Simulation summary

As measured, BaO (Fm-3m) has an electronic permittivity of 3.83 and a refractive index of 1.98 (at 589.3 nm, 293 K). DFT-r2SCAN predicts that baria in P6_3/mmc has a minimum optical phonon frequency ω_min at the Γ point (imaginary modes negative) of 78.15 cm-1, an average high-frequency dielectric constant of 3.443, a n∞ (orientational average) of 1.855 and a birefringence (ne − no) of -0.016.
DFT-HSE06 gives AuSn2Sb in R-3m (+1% biaxial strain in the (0001) plane) a minimum optical phonon frequency ω_min at the Γ point (imaginary modes negative) of 61.63 cm-1.
vdW-DF2 gives VTe2 in P-3m1 a minimum optical phonon frequency ω_min at the Γ point (imaginary modes negative) of 87.00 cm-1.
PET-OMat-S (machine-learned potential) gives Mg6SeTe5 in R3 a minimum optical phonon frequency ω_min at the Γ point (imaginary modes negative) of 41.37 cm-1.
SevenNet-l3i5 (machine-learned potential) gives ScTiB4 in Immm a minimum optical phonon frequency ω_min at the Γ point (imaginary modes negative) of 235.4 cm-1.
DFT-HSE06 predicts that Ti2VSi3 in Amm2 has a minimum optical phonon frequency ω_min at the Γ point (imaginary modes negative) of 172.3 cm-1.
PET-MAD-S 1.6 (machine-learned potential) gives CaGaAlS4 in Cmcm a minimum optical phonon frequency ω_min at the Γ point (imaginary modes negative) of 54.37 cm-1, a directionally averaged lattice thermal conductivity κL at 300 K of 7.461 W m⁻¹ K⁻¹ and a κl,avg (300 K, no isotope scattering) of 7.522 W m⁻¹ K⁻¹.
vdW-DF-cx predicts that LiRh2In in Fm-3m has a minimum optical phonon frequency ω_min at the Γ point (imaginary modes negative) of 142.6 cm-1.
DFT-PBEsol predicts that ScCdGaAl in Pmmm has a minimum optical phonon frequency ω_min at the Γ point (imaginary modes negative) of 105.2 cm-1.
PET-MAD-S 1.6 (machine-learned potential) predicts that ε-FeSi in P213 (+3% biaxial strain in the (001) plane, other dimensions held) has a minimum optical phonon frequency ω_min at the Γ point (imaginary modes negative) of 187.6 cm-1.
DFT-r2SCAN gives ordered ZrIn0.5Ga0.5 in P4/mmm a minimum optical phonon frequency ω_min at the Γ point (imaginary modes negative) of 96.88 cm-1.
r2SCAN+D3(BJ) gives WNbS3Te in P3m1 a minimum optical phonon frequency ω_min at the Γ point (imaginary modes negative) of 27.19 cm-1.
CHGNet 0.3.0 (machine-learned potential) gives iron monoboride in Cmcm (+2.25% shear, axes [100] and [001]) a minimum optical phonon frequency ω_min at the Γ point (imaginary modes negative) of 133.0 cm-1.
PET-OMAD-S (machine-learned potential) gives In2GaPSb2 in I-4m2 a minimum optical phonon frequency ω_min at the Γ point (imaginary modes negative) of 44.88 cm-1.
DFT-PBEsol gives RbNbS2 in P-6m2 a minimum optical phonon frequency ω_min at the Γ point (imaginary modes negative) of 86.36 cm-1.
PET-OMAD-S (machine-learned potential) predicts that BaTl2Te4 in Cccm has a minimum optical phonon frequency ω_min at the Γ point (imaginary modes negative) of 14.42 cm-1.